Simulation summary

compound & space group & case & experimental value & method & remark & result \\
\hline
Ge$_{2}$NbSi$_{2}$W & #8 & - & - & SevenNet-0 (machine-learned potential) & without LO-TO splitting & highest optical phonon frequency at Γ 315 cm-1 \\
RbGaGeCl6 & P312 & - & - & DFT-PBEsol & - & effective mass of electrons 1.05 m₀ \\
BaIrGeO6 & P312 & - & - & DFT-r2SCAN & not the ground state & frequency of the lowest Γ-point optical mode (negative values denote imaginary frequencies) 87.88 cm-1 \\
bismuth telluride & #160 & - & Bi2Te3 (R-3m): highest zone-centre phonon = 132.1 cm⁻¹ (Raman) & r²SCAN+D3(BJ) & without LO-TO splitting & highest optical phonon frequency at Γ 147 cm-1 \\
ordered NbSe$_{0.75}$S$_{0.25}$ & #187 & at 15 GPa & - & DFT-r2SCAN & - & frequency of the lowest Γ-point optical mode (negative values denote imaginary frequencies) 95.00 cm-1 \\
Ba$_{2}$BrClO$_{2}$Zn & #8 & - & - & HISS+SOC & - & G$_{Hill}$ 18.05 GPa; Hill-averaged Young's modulus 46.86 GPa; highest zone-center phonon frequency of the computed cell 720.3 cm-1; mixing enthalpy with respect to C2/m Ba$_{2}$ZnO$_{2}$Cl$_{2}$ and C2/m Ba$_{2}$ZnO$_{2}$Br$_{2}$ 3.999 meV atom⁻¹; Poisson's ratio from the Hill-averaged bulk and shear moduli 0.298; polycrystalline longitudinal sound velocity 3.614 km/s \\
Hg2GeTe4 & I-4 & +3.38% shear strain between [001] and [100] & - & MACE-MPA-0+D3(BJ) (machine-learned potential) & - & frequency of the lowest Γ-point optical mode (negative values denote imaginary frequencies) 31.22 cm-1 \\
HgMn$_{3}$Te$_{4}$ & #1 & -3% uniaxial strain along [010] & - & r²SCAN+rVV10 & - & highest spin moment of any atom 4.486 μ_B \\
AuIn$_{2}$Pd & #123 & at 10 GPa & - & r²SCAN-L & - & D(E) averaged from about 0.2 eV below to about 0.2 eV above E$_{F}$ 0.245 states/eV per atom; mean Fermi speed 11.27 10⁵ m/s \\
Cu2SnSiP4 & I-4 & - & - & DFT-PBEsol & - & average volume per atom 19.0 Å³ per atom \\
V4Ni & C2/m & +3% biaxial strain in the (001) plane, other dimensions held & - & DFT-r2SCAN & - & frequency of the lowest Γ-point optical mode (negative values denote imaginary frequencies) 117.2 cm-1 \\
TiRhCuPb & F-43m & - & - & DFT-HSE06 & - & average volume per atom 16.0 Å³ per atom \\
SrPd2Au & R-3m & - & - & PET-OMAD-S (machine-learned potential) & - & E$_{f}$ -0.45 eV atom⁻¹ \\
Cu2CdSnSe3S & Cm & - & - & r²SCAN+D3(BJ)+SOC & - & mixing enthalpy with respect to I-42m Cu$_{2}$CdSnSe$_{4}$ and I-42m Cu$_{2}$CdSnS$_{4}$ 1.802 meV atom⁻¹ \\
Ta3VGa4 & Cm & - & - & DFT-PBEsol & doubtful: the cell and its end members may not have kept one structure & mixing enthalpy with respect to Cmcm TaGa and Cmcm VGa 36.20 meV atom⁻¹ \\
AuI$_{3}$Rb$_{4}$ & #65 & at 6 GPa & - & DFT-PBEsol & - & average volume per atom 34.8 Å³ per atom \\
CaMg$_{3}$Se$_{4}$ & #8 & - & - & DFT-r2SCAN & - & a-axis lattice constant 15.77 Å; lattice parameter b 4.326 Å; cell parameter along the c axis 7.569 Å; ρ$_{calc}$ 3.136 g/cm³; mean nearest-neighbor separation 2.599 Å; conventional-cell β 118.4 degrees \\
Al$_{3}$AsP$_{2}$ & #156 & at 3 GPa & - & PET-OMat-S (machine-learned potential) & - & average volume per atom 21.0 Å³ per atom \\
Ga$_{7}$PSb$_{6}$ & #119 & - & - & M06-2X & - & calculated energy gap 2.99 eV \\
Ti4Fe & I4/m & +0.8% biaxial strain in the (001) plane & - & DFT-PBEsol & without LO-TO splitting & highest optical phonon frequency at Γ 277 cm-1 \\
IrNb$_{6}$Sn & #200 & - & - & optB88-vdW & - & average volume per atom 18.0 Å³ per atom \\
AsSSi & #2 & +1.2% uniaxial strain along [100] & - & HSE06+D3 & - & average volume per atom 24.1 Å³ per atom \\
CaO$_{2}$Zn & #166 & on the lattice of SrZnO2 & - & DFT-PBEsol & - & calculated energy gap 2.14 eV \\
InSb-IV & Cmcm & +2.4% uniaxial strain along [100], other dimensions held & - & AM05 & - & D(E) averaged from about 0.4 eV below to about 0.4 eV above E$_{F}$ 0.395 states/eV per atom \\
ordered Rb$_{2}$Sn$_{0.5}$Ge$_{1.5}$SbBi & #8 & - & - & PET-OMat-S+D3(BJ) (machine-learned potential) & - & aggregate shear-wave velocity V$_{S}$ 1.596 km/s; Debye temperature derived from elastic moduli 160.3 K \\
CrHfMo$_{3}$Zr & #160 & - & - & HSEsol+SOC & - & average volume per atom 16.7 Å³ per atom \\
Fe$_{2}$Mn$_{2}$Ni & #107 & +1% uniaxial strain along [001] & - & DFT-PBEsol & doubtful & average volume per atom 10.6 Å³ per atom \\
LiRhTe$_{2}$ & #164 & - & - & PET-MAD-S 1.6 (machine-learned potential) & without LO-TO splitting & highest optical phonon frequency at Γ 296 cm-1 \\
PtS$_{6}$Se$_{2}$Sn$_{3}$ & #156 & +1.2% uniaxial strain along [11-20] & - & r²SCAN+D3(BJ) & - & frequency of the lowest Γ-point optical mode (negative values denote imaginary frequencies) 16.41 cm-1 \\
ordered Cs$_{0.5}$Rb$_{0.5}$H$_{2}$N & #6 & - & - & DFT-PBEsol & - & compression modulus 14 GPa \\
CsRbSn2O3 & R-3m & -2.4% biaxial strain in the (10-10) plane, other dimensions held & - & HISS & - & calculated energy gap 1.85 eV \\
AgCu2AsTe4 & I-42m & +1.6% biaxial strain in the (001) plane, other dimensions held & - & DFT-PBEsol & - & frequency of the lowest Γ-point optical mode (negative values denote imaginary frequencies) 40.08 cm-1 \\